Simulation summary

| compound | space group | system | method | result | experiment |
|---|---|---|---|---|---|
| ordered PbS₀.₅Se₀.₅ (112̄0) surface | R3m, rhombohedral | thickness t = 8.4 Å | HSE06@PBE | calculated band gap 1.66 eV | bulk PbS0.5Se0.5 (alloy, Fm-3m): band gap = 0.33 eV (300 K) |
| PtNiSi2 | Pmc21 | Cu substituting for Ni (next to 2 Ni, 2 Pt and 6 Si), 12.5% Cu | GGA-PBE | lattice constant a 3.509 Å; lattice constant b 11.70 Å; lattice constant c 5.429 Å; mean distance from the doped site to its 10 nearest neighbours 2.591 Å; change in volume per atom 0.649 % | - |